Simulation summary

[r2SCAN0] F₆HfMg (P312, No. 149): volume = 16 Å^3/atom
[PBE+U] F₇Fe₃Hg₂O₂ (C2/m, No. 12): density ρ = 5.99 g/cm³
[r²SCAN] Zr15O2 (P-31m): volume = 21 Å^3/atom
[r2SCAN+rVV10] BiMnSe2Br (R3m): max. atomic moment = 4.47 Bohr magnetons, μ_0M_s = 0.00 T, energy of the lowest non-ferromagnetic order relative to the ferromagnetic state = -2 meV per magnetic atom
[r²SCAN] Li2ZnO2 (P21/m): E_f = -1.8 eV atom⁻¹
[HSE06+D3] BiClO₂Pb (I4mm, No. 107): computed bandgap energy = 2.8 eV [observed: BiClO2Pb (alloy, I4/mmm): band gap = 2.55 eV (optical absorption edge)]
[rev-vdW-DF2] IRhTe (P3m1, No. 156): computed bandgap energy = 0.0 eV
[r²SCAN] CoZn (P4/mmm): net magnetic moment μ = 0.7 μ_B/atom
[r2SCANh] NaLa3SnS7 (P63): volume = 24 Å^3/atom
[r2SCAN+U] Mo₃O₆V (R3̄, No. 148): net magnetic moment μ = 0.0 μ_B/atom
[PBEsol] CdCuZr₈ (P4/mmm, No. 123): density ρ = 7.23 g/cm³, DOS at the Fermi level = 0.90 per eV per atom
[r²SCAN] W4CoOs (I422): volume = 15 Å^3/atom
[r²SCAN] O₅PaTa (Pmma, No. 51) (remark: the crystal is unstable): energy released on reacting with solid Si = 0.96 eV per Si atom
[r2SCAN+rVV10] Cl₄O₄PbU₂ (C2/m, No. 12): net magnetic moment μ = 0.0 μ_B/atom
[r²SCAN] Rh2MoO6 (P42/mnm): density ρ = 6.85 g/cm³, formation energy with respect to competing phases = -13 meV atom⁻¹, cohesive energy = 5.16 eV atom⁻¹
[r²SCAN] NiSr (P6₃/mmc, No. 194): density ρ = 4.08 g/cm³, cohesive energy = 3.26 eV atom⁻¹, DOS at the Fermi level = 0.63 per eV per atom
[PBEsol+DMFT at 600 K] Mn2Zn4As2Te3 (I-4m2), double counting: following, kelvin: 600: magnetic-ion contribution to the states at the poorer edge of the DMFT gap (0 if there is no gap or a wide band sets it) = 21 %
[r²SCAN] CoH₆NiSc (P6̄m2, No. 187): E_f = -0.2 eV atom⁻¹
[r2SCAN+rVV10] cryolite-type sodium yttrium chloride: volume = 24 Å^3/atom [observed: volume = 25.23 Å³/atom (293 K, diffraction)]
[r2SCAN+D4] BBiHf (P3̄m1, No. 164): density ρ = 11.62 g/cm³, DOS at the Fermi level = 0.24 per eV per atom
[optB86b-vdW] I₃OP (R3m, No. 160): density ρ = 3.88 g/cm³, formation energy with respect to competing phases = 154 meV atom⁻¹
[PBE] LaTaO4 (I41/amd): net magnetic moment μ = 0.0 μ_B/atom
[r2SCAN+rVV10] Br₄FeRb (I4₁/a, No. 88): density ρ = 3.66 g/cm³, formation energy with respect to competing phases = 6 meV atom⁻¹, cohesive energy = 3.11 eV atom⁻¹
[the RPA on the volume (on PBEsol's orbitals)] sodium metasilicate (Na₂SiO₃) (Cmc2₁, No. 36): volume in the random-phase approximation = 12.86 Å^3/atom [observed: volume = 12.58 Å³/atom (diffraction)]